First-principles data

Formula & Space group & System & Theory & Remark & Result & experiment \\
\hline
PtMgH$_{4}$ & Immm, orthorhombic & - & r²SCAN & - & mass density 6.155 g cm⁻³; average nearest-neighbor distance 1.739 angstrom; unit-cell edge length a 3.006 angstrom; b-axis lattice constant 4.520 angstrom; c-axis length 8.872 angstrom; mean distance between the magnesium site and the 12 closest atoms 2.401 angstrom & - \\
Hf2Au3Ag & P4mm & - & DFT-LDA & - & electronic density of states near the Fermi level (within about 0.2 eV) 0.493 states/eV per atom & - \\
GaNbO$_{4}$ (gallium niobate) & F$\bar{4}$3m, cubic & - & PET-OMat-S (machine-learned potential) & - & cell volume per atom 25.9 Å³ per atom & GaNbO4 (C2): volume = 12.59 Å³/atom (diffraction) \\
Rh$_{3}$Ti & Pm$\bar{3}$m, cubic & - & DFT-LDA & - & lowest zone-centre optic mode frequency (negative when imaginary) 175.8 cm⁻¹ & - \\
Ga$_{3}$In$_{3}$Sb$_{2}$P$_{4}$ & Cm, monoclinic & (001)-plane biaxial strain: +0.8% & HSE & - & theoretical minimum direct band gap 0.719 eV & - \\
Sn$_{4}$CGe$_{3}$ & P$\bar{4}$m2, tetragonal & - & HSE12 & - & theoretical band-gap energy 0.00 eV & - \\
Mn$_{4}$S$_{3}$Te & Cm, monoclinic & - & HSE12s & not the ground state & theoretical band-gap energy 1.56 eV & - \\
AlGa$_{4}$P$_{3}$As$_{2}$ & R3m, rhombohedral & - & GGA-PBEsol & - & lowest zone-centre optic mode frequency (negative when imaginary) 46.22 cm⁻¹ & - \\
Cu$_{2}$AgNi & I$\bar{4}$m2, tetragonal & - & HSE & - & theoretical band-gap energy 0.00 eV & - \\
In5AlAs2Sb4 & P3m1 & +2% biaxial strain in the (0001) plane & GGA-PBEsol & - & energy relative to the unstrained structure 7.160 meV per atom; average in-plane normal stress (+ tensile, − compressive) 1.776 GPa & - \\
SnZn$_{2}$SiN$_{4}$ & I$\bar{4}$, tetragonal & - & r²SCAN+D3(BJ) & - & CBM effective mass 0.21 m0 & - \\
Ac2SeSBr2 & P-4m2 & +1.5% biaxial strain in the (001) plane, other dimensions held & HSE & - & theoretical band-gap energy 3.88 eV & - \\
TaRuCu2 & I4/mmm & - & vdW-DF & - & cell volume per atom 14.5 Å³ per atom & - \\
Al$_{4}$HgCu & P4/mmm, tetragonal & - & RPA@r²SCAN & doubtful: the cell and its end members may not have kept one structure & mixing energy relative to HgAl$_{2}$ and CuAl$_{2}$ in the Fm$\bar{3}$m structure -3.694 meV per atom & - \\
MgIr2Ga & P4/mmm & - & PET-OMAD-S (machine-learned potential) & - & cell volume per atom 14.0 Å³ per atom & - \\
MgGeN$_{2}$ (magnesium germanium nitride) & R3m, rhombohedral & - & GGA-PBEsol & - & bulk modulus B 138 GPa & - \\